DFT results

InSbSe3 (#156) / N12-SX / calculated minimum vertical band gap: 0.962 eV; vs experiment: InSbSe3 (Pnma): band gap 0.92 eV (optical measurement)
Sc2SbSe (Pmmn) / GGA-PBEsol / E_f: -1.3 eV atom⁻¹
ordered CoSi0.5Ge0.5 (#4), fixed Ru2SiGe cell / r²SCAN / bulk modulus: 31 GPa
Sc3Ti3Rh4In6 (Amm2) / MACE-MPA-0 (machine-learned potential) / Hill shear modulus: 43.91 GPa / E_VRH: 115.0 GPa / Poisson's ratio (Hill): 0.310 / longitudinal wave speed cL in a polycrystal: 4.560 km/s / transverse sound velocity vt of the polycrystalline aggregate: 2.394 km/s / θD from elastic constants: 300.4 K
TiMnIrPt (Pmmm), on the lattice of TiMnCoPt / r²SCAN (remark: doubtful: it relaxed to a cell whose proportions differ from the given one's by over 8%) / total magnetic moment per atom: 1.0 μ_B/atom
IrSb2 (#225) / OFR2 / cell volume per atom: 22 Å³ per atom
GaHfNi (#189), uniaxial ε_[0001] = +3%, ε⊥ = 0 / GGA-PBEsol / density of states within about 0.2 eV of the Fermi energy: 0.415 states/eV per atom
AsGa4In2PSb4 (#8) / PET-OMAD-S (machine-learned potential) / frequency of the lowest Γ-point optical mode (negative values denote imaginary frequencies): 20.01 cm⁻¹
TlSe-type In0.5Ga0.5Se, +3.6% isotropic strain within the (001) plane / HSE / calculated minimum vertical band gap: 0.532 eV / ΔE vs. the undeformed cell: 10.59 meV/atom / direction-averaged in-plane stress σip (positive for tension): 1.672 GPa
Co2MnTi8W (#12), under +1.5% shear between [100] and [010] / HSE / density of states within about 0.4 eV of the Fermi energy: 0.814 states/eV per atom
PRe3 (#82) / SevenNet-l3i5 (machine-learned potential) / single-crystal elastic constant C44: 13.58 GPa / Poisson's ratio (Hill): 0.446 / longitudinal wave speed cL in a polycrystal: 4.170 km/s / transverse sound velocity vt of the polycrystalline aggregate: 1.300 km/s / θD from elastic constants: 182.5 K
α-HgS, -0.75% isotropic strain within the (11-20) plane / LDA / cell volume per atom: 21 Å³ per atom; vs experiment: unstrained HgS (P3221): volume 23.55 Å³/atom (diffraction)